How well do first-principles methods describe HgTl (Pm-3m)?

Volume: calculated: r²SCAN 28.16 Å³/atom; PET-OMAD-S (machine-learned potential) 26.52 Å³/atom; r2SCAN+SOC 27.46 Å³/atom; SG4 26.22 Å³/atom; vdW-DF 31.2 Å³/atom; GGA-PBEsol 26.32 Å³/atom; DFT-LDA 24.93 Å³/atom; PET-OMat-S (machine-learned potential) 29.25 Å³/atom | measured: 25.64 Å³/atom (diffraction)
Lattice constant a: calculated: r²SCAN 3.83 Å; GGA-PBEsol 3.751 Å | measured: 3.715 Å (diffraction)